Computed values

Formula	Space group	System	Method	Remark	Result	expt.
ZrRu5Si4	P4/mmm	-	r²SCAN	-	density of states within about 0.2 eV of the Fermi level 0.361 states/eV per atom	-
C30H10F6N2O4S2	P21/c	at 4 GPa	r²SCAN+D3(BJ)	-	volume 9.3 Å³ per atom	C30H10F6N2O4S2 (P21/c) at ambient pressure: volume 11.15 Å³/atom (296 K, diffraction)
FeRh4ZnSn2	No. 123	-	rVV10	not the ground state; without LO-TO splitting	top optical phonon 216 cm⁻¹	-
MoWO6	No. 99	uniaxial strain ε = -1.6% along [110]	PBEsol	doubtful	mean electron mass 0.31 electron masses	-